Calculated properties

Q: What does HLE16 give for Sr$_{2}$Hf$_{3}$S$_{8}$ (space group C2/m, no. 12) (at p = 6 GPa)?
A: The calculated band gap is 1.87 eV.

Q: What does SevenNet-l3i5 (machine-learned potential) give for Ba$_{4}$SbTe$_{2}$Br (space group I4/mmm, no. 139)?
A: The volume is 43.3 Å³ per atom.

Q: What does PBEsol give for NbRu$_{2}$Ni (space group P4/mmm, no. 123)?
A: The elastic Debye temperature is 495.0 K.

Task: estimate the HSE06 result for TiNbSiC (space group P$\bar{3}$m1, no. 164).
Answer: density of states within about 0.2 eV of the Fermi level 0.297 states/eV per atom

Task: estimate the HSE06 result for NaLiAu$_{2}$Pb$_{2}$Te$_{4}$ (space group P2, no. 3) (uniaxially strained by -2% along [100]).
Answer: longest distance from Te to its first shell of neighbours 2.587 Å and mean transverse strain 0.909 %

Task: estimate the r2SCAN result for K2HgCl4 (space group C2/m) (remark: doubtful).
Answer: hole mass (harmonic mean over directions) 1.499 m_e

Task: estimate the r2SCAN result for AlMo$_{5}$ (space group Cmmm, no. 65).
Answer: density 9.062 g/cm³, mean distance to the nearest neighbour 2.651 Å, lattice constant a 3.161 Å, lattice constant b 13.26 Å, lattice constant c 4.432 Å and mean distance from the Al site to its 8 nearest neighbours 2.747 Å

Q: What does LDA give for Cd$_{3}$HgSTe$_{3}$ (space group P3m1, no. 156)?
A: The volume is 30.9 Å³ per atom.

Task: estimate the HSE06 result for LiGaSe2 (space group I-42d).
Answer: hole mass (harmonic mean over directions) 0.471 m_e, shear modulus (Hill average) 19.77 GPa, Young's modulus (Hill average) 50.80 GPa, elastic constant C11 56.89 GPa, elastic constant C12 24.65 GPa and elastic constant C13 33.86 GPa

Task: estimate the mBEEF result for Nb3VC2N2 (space group Pmm2) (remark: doubtful: it includes the strain energy of another functional's geometry).
Answer: formation energy -0.78 eV per atom

Task: estimate the PBEsol result for HgCdZn$_{6}$Se$_{8}$ (space group P$\bar{4}$2m, no. 111).
Answer: volume 23.8 Å³ per atom

Experimentally, unstrained Bi2Te3 (R-3m) has a volume of 33.87 Å³/atom (diffraction).
Q: What does rVV10 give for rhombohedral Bi2Te3 (space group R-3m) (+3% uniaxial strain along [11-20])?
A: The volume is 36.5 Å³ per atom.

Q: What does sX-LDA give for BiAsSe$_{3}$ (space group R3m, no. 160) (at p = 3 GPa)?
A: The calculated smallest direct gap is 0.357 eV.

Q: What does v2-sregTM give for TiIrCu (space group Cmcm, no. 63) (at p = 2.5 GPa)?
A: The density of states within about 0.2 eV of the Fermi level is 0.359 states/eV per atom.

Task: estimate the AM05 result for CaRhGeSi$_{2}$ (space group I4mm, no. 107).
Answer: formation energy -0.65 eV per atom

Task: estimate the r²SCAN+SOC result for InAu2Al (space group P4/mmm).
Answer: volume 18.2 Å³ per atom

Q: What does TASK give for NaMg$_{2}$AlTe$_{4}$ (space group I$\bar{4}$2m, no. 121)?
A: The calculated smallest direct gap is 4.226 eV.

Task: estimate the B3LYP+SOC result for phenacite-type germanium nitride.
Answer: calculated smallest direct gap 4.030 eV

Task: estimate the PBEsol result for cubic perovskite rubidium zinc fluoride.
Answer: highest zone-centre vibration of the computed cell 486.9 cm⁻¹

Q: What does r²SCAN+SOC give for hcp platinum (remark: doubtful)?
A: The density of states within about 0.2 eV of the Fermi level is 1.440 states/eV per atom.

Task: estimate the r2SCAN result for Cd$_{3}$HgS$_{2}$Se$_{2}$ (space group R3m, no. 160) (remark: without LO-TO splitting).
Answer: highest zone-center phonon 284 cm⁻¹

Task: estimate the LDA result for AlBNP (space group Pmm2, no. 25) (uniaxially strained by -2.4% along [001]).
Answer: volume 10.7 Å³ per atom

Q: What does r2SCAN give for Pb$_{4}$SnTe$_{5}$ (space group R$\bar{3}$m, no. 166) (biaxially strained by -2% in the (0001) plane)?
A: The energy relative to the unstrained cell is 5.664 meV/atom and the mean in-plane stress, positive in tension is -1.344 GPa.

Task: estimate the HSE06 result for Li2Hg2TeSe (space group C2/m).
Answer: calculated smallest direct gap 1.767 eV, hole mass (harmonic mean over directions) 0.286 m_e, shear modulus (Hill average) 8.93 GPa, Young's modulus (Hill average) 22.96 GPa, Poisson's ratio (Hill average) 0.286 and longitudinal speed of sound in a polycrystal 2.166 km/s

Q: What does MACE-MPA-0+D3(BJ) (machine-learned potential) give for LiThNSe (space group R$\bar{3}$m, no. 166) (+6.75% shear deformation between [11$\bar{2}$0] and [1$\bar{1}$00])?
A: The energy relative to the unstrained cell is 11.85 meV/atom and the shear stress is 2.978 GPa.

Q: What does LDA give for Mg6In2N (space group Fm-3m)?
A: The formation energy is -0.39 eV per atom.

Task: estimate the PBEsol result for CoAl2 (space group I4/mmm).
Answer: elastic constant C13 117.6 GPa, elastic constant C33 209.7 GPa, elastic constant C44 148.0 GPa and Poisson's ratio (Hill average) 0.295

Task: estimate the PET-OMat-S+D3(BJ) (machine-learned potential) result for Sn$_{3}$S$_{2}$Se$_{4}$ (space group Cm, no. 8).
Answer: volume 24.8 Å³ per atom

Q: What does LAK give for Zn3CoN (space group P4/mmm) (-2% uniaxial strain along [001])?
A: The calculated band gap is 0.00 eV.

Q: What does optB88-vdW give for AgCu2 (space group I4/mmm)?
A: The volume is 13.9 Å³ per atom.

Q: What does rSCAN give for Ta$_{5}$NbS$_{6}$ (space group P$\bar{3}$1m, no. 162)?
A: The density of states within about 0.4 eV of the Fermi level is 0.574 states/eV per atom.

Q: What does PET-OMAD-S (machine-learned potential) give for Mg$_{4}$SnS$_{5}$ (space group Immm, no. 71)?
A: The lowest optical phonon at the zone centre (negative if imaginary) is 80.05 cm⁻¹.